Ni2CuAl4 (space group C2/m) by LDA => electronic DOS in a window of about ±0.4 eV centered on the Fermi energy 0.310 states/eV per atom
D1a WNi4, W-site Mo, 25% Mo by HSEsol => electronic DOS in a window of about ±0.4 eV centered on the Fermi energy 0.549 states/eV per atom
Y2Rh3PdIn2 (space group P3m1), neutral Pd antisite on the Y site (next to 6 In, 1 Pd and 7 Rh), 32-atom cell by r²SCAN+SOC => electronic DOS in a window of about ±0.4 eV centered on the Fermi energy 0.622 states/eV per atom
γ-trititanium pentaoxide, O-site N (site 1 of 3), 1 in 20 by LDA => electronic DOS in a window of about ±0.4 eV centered on the Fermi energy 0.630 states/eV per atom
ZrPdGe (space group P21/m), neutral vacant Zr site (next to 5 Ge, 6 Pd and 4 Zr), 36-atom cell by PBEsol (remark: doubtful: the average over energy may be far from the value at the Fermi level itself, and can even change the other way) => electronic DOS in a window of about ±0.4 eV centered on the Fermi energy 0.381 states/eV per atom
Cu3SbSe4 (space group Pmn21), neutral Se vacancy (site 2 of 3), 32-atom cell by PBEsol+D3(BJ) => electronic DOS in a window of about ±0.4 eV centered on the Fermi energy 0.373 states/eV per atom
Mg2NbIn (space group P4/mmm), In-site Zn, 1 in 8 by SG4 => electronic DOS in a window of about ±0.4 eV centered on the Fermi energy 0.415 states/eV per atom
Ir3WO8 (space group Immm) by PBEsol => electronic DOS in a window of about ±0.4 eV centered on the Fermi energy 0.444 states/eV per atom
LaFeIn5 (space group P4/mmm) by MVS (remark: not the ground state) => electronic DOS in a window of about ±0.4 eV centered on the Fermi energy 0.661 states/eV per atom, spin polarisation near the Fermi level -34.92 %, largest on-site spin moment 2.744 μB
TaCo3 (space group I4/mmm) by PBEsol => electronic DOS in a window of about ±0.4 eV centered on the Fermi energy 1.214 states/eV per atom, spin polarisation near the Fermi level -27.96 %, largest on-site spin moment 0.897 μB
Pt7Ag5 (space group P2/m) by BLYP => electronic DOS in a window of about ±0.4 eV centered on the Fermi energy 0.841 states/eV per atom
Ta2AuAl (space group Immm), Li substituting for Au, 1 in 9 by optPBE-vdW => electronic DOS in a window of about ±0.4 eV centered on the Fermi energy 0.613 states/eV per atom
Ru2B3 (space group P63/mmc) by BEEF-vdW => electronic DOS in a window of about ±0.4 eV centered on the Fermi energy 0.213 states/eV per atom
LaPt3B (space group P4mm), Pt-site Au (9-fold site), 5.56% Au by HSEsol => electronic DOS in a window of about ±0.4 eV centered on the Fermi energy 0.198 states/eV per atom
NbPd2Al3 (space group P4/mmm), Nb-site Hf, 1 in 4 by PBEsol => electronic DOS in a window of about ±0.4 eV centered on the Fermi energy 0.376 states/eV per atom
Ir2Co5 (space group R-3m), Co-site Rh (site 2 of 3), 20% Rh by LDA => electronic DOS in a window of about ±0.4 eV centered on the Fermi energy 1.471 states/eV per atom, spin polarisation near the Fermi level -10.74 %, total magnetic moment per cell 5.798 μB, largest on-site spin moment 1.470 μB
NbMo2Pt (space group P42/mmc), neutral Mo antisite on the Pt site, 32-atom cell by optPBE-vdW => electronic DOS in a window of about ±0.4 eV centered on the Fermi energy 1.049 states/eV per atom
NbW2S3Te3 (space group Cm) by r²SCAN+D3(BJ)-ATM => electronic DOS in a window of about ±0.4 eV centered on the Fermi energy 0.323 states/eV per atom
YIrO4 (space group P21/c), O-site N (site 1 of 4), 1 in 32 by HSE06 => electronic DOS in a window of about ±0.4 eV centered on the Fermi energy 0.185 states/eV per atom
Hf3NbAl8 (space group R3m), neutral Nb-on-Al antisite (site 2 of 4), 48-atom cell by SG4 => electronic DOS in a window of about ±0.4 eV centered on the Fermi energy 0.435 states/eV per atom
MnCo2Ge (space group Fm-3m), Mn-site As, 1 in 8 by r2SCAN => electronic DOS in a window of about ±0.4 eV centered on the Fermi energy 0.320 states/eV per atom, spin polarisation near the Fermi level 59.40 %, total magnetic moment per cell 38.18 μB, largest on-site spin moment 3.341 μB
2H-niobium(IV) selenide (space group P63/mmc), Nb-site Pt, 1 in 8 by r²SCAN-L (remark: doubtful: the average over energy may be far from the value at the Fermi level itself, and can even change the other way) => electronic DOS in a window of about ±0.4 eV centered on the Fermi energy 0.513 states/eV per atom
Sc4CSb2 (space group I4/mmm), neutral vacant Sc site (10-fold site), 35-atom cell by PBEsol => electronic DOS in a window of about ±0.4 eV centered on the Fermi energy 0.650 states/eV per atom
Mn3Ge (space group I4/mmm) by PBEsol => electronic DOS in a window of about ±0.4 eV centered on the Fermi energy 0.709 states/eV per atom, spin polarisation near the Fermi level -37.06 %, largest on-site spin moment 2.637 μB [measured: ordered moment = 1.9 μB (D0_22, for Mn, 298 K, composition Mn3.4Ge, site II)]
NbV4Ru (space group Amm2) by r2SCAN => electronic DOS in a window of about ±0.4 eV centered on the Fermi energy 0.969 states/eV per atom, alloy formation enthalpy from the Cmmm parent compounds Nb5Ru and V5Ru 41.36 meV atom⁻¹
Mo2RuCu (space group P4mm), Mo-site Pb (next to 2 Cu, 8 Mo and 4 Ru), 1 in 16 by rev-vdW-DF2 => electronic DOS in a window of about ±0.4 eV centered on the Fermi energy 0.952 states/eV per atom
CaMg6Cu6 (space group C2/m), neutral vacant Cu site (site 1 of 2), 26-atom cell by HSE12s => electronic DOS in a window of about ±0.4 eV centered on the Fermi energy 0.341 states/eV per atom
Co2B (space group I4/mcm) by PBEsol+SOC => electronic DOS in a window of about ±0.4 eV centered on the Fermi energy 1.060 states/eV per atom, largest on-site spin moment 0.995 μB, largest magnitude of the atomic orbital moment μL 0.036 μB [measured: ordered moment = 0.8 μB (tetragonal CuAl2-type, for Co)]
FeIrO4 (space group I41md), neutral vacant Ir site, 24-atom cell by PBEsol => electronic DOS in a window of about ±0.4 eV centered on the Fermi energy 0.538 states/eV per atom, spin polarisation near the Fermi level 8.18 %, total magnetic moment per cell 0.668 μB, largest on-site spin moment 1.636 μB
Sc10Ge4N3 (space group I4/mmm), N-site C (site 1 of 2), 1 in 6 by r2SCAN => electronic DOS in a window of about ±0.4 eV centered on the Fermi energy 0.569 states/eV per atom
Ag5CuSn2 (space group Fmm2) by r2SCAN => electronic DOS in a window of about ±0.4 eV centered on the Fermi energy 0.263 states/eV per atom
hcp Co (space group P63/mmc), Ti substituting for Co, 1 in 36 by r2SCAN (remark: doubtful) => electronic DOS in a window of about ±0.4 eV centered on the Fermi energy 0.826 states/eV per atom, spin polarisation near the Fermi level -66.63 %, total magnetic moment per cell 57.24 μB, largest on-site spin moment 1.774 μB